Experimentally, PdSe2 (puckered pentagonal layered, Pbca) has a work function of 4.88 eV (film, 20 layers, Kelvin probe force microscopy). Calculations on 1T-PdSe2(0001) surface with r2SCAN yield a work function of 5.3 eV.
With r2SCAN, we obtain for the (110) surface of Ag5Al4 in Cmcm a work function of 4.3 eV.
With PBEsol, we obtain for WC-type ZrSe(11-20) surface in P-6m2 a work function of 3.5 eV.
With r2SCAN+rVV10, we obtain for the (010) surface of La5RuSn2 in Pbam a work function of 2.9 eV.
With r2SCAN, we obtain for As2 Mn1 O2 Sr2 Zn2(103) surface in I4/mmm a work function of 2.1 eV.
With r2SCAN+rVV10, we obtain for Ba5 In2 O2(20-1) surface in C2/m a work function of 2.4 eV.
With r2SCAN, we obtain for Al1 Zr2(112) surface in I4/mcm a work function of 3.6 eV.
With PBEsol, we obtain for C1 Sn3 Zr5(10-10) surface in P6_3/mcm a work function of 4.3 eV.
With r2SCAN, we obtain for B3 Ni1 Zr3(010) surface in Cmcm (no spin) a work function of 3.4 eV.
Calculations on Bi2 Hg1 Sn1(010) surface in Pmmn with r2SCAN+rVV10 yield a work function of 4.2 eV.
With r2SCAN+rVV10, we obtain for O6 Sc3 Zr1(10-3) surface in P2_1/m a work function of 3.7 eV.
With r2SCAN, we obtain for Cu2 Ni1(01-12) surface in P-3m1 a work function of 4.6 eV.
With PBEsol, we obtain for Ge2 Sc1(021) surface in Cmcm a work function of 4.6 eV.
Calculations on Sb5 Se1 Y6(131) surface in C2/m with r2SCAN yield a work function of 3.6 eV.
With r2SCAN, we obtain for the (100) surface of Y3AgGa3 in C2/m a work function of 3.2 eV.
Calculations on B1 W2(001) surface in I4/mcm with r2SCAN yield a work function of 5.0 eV.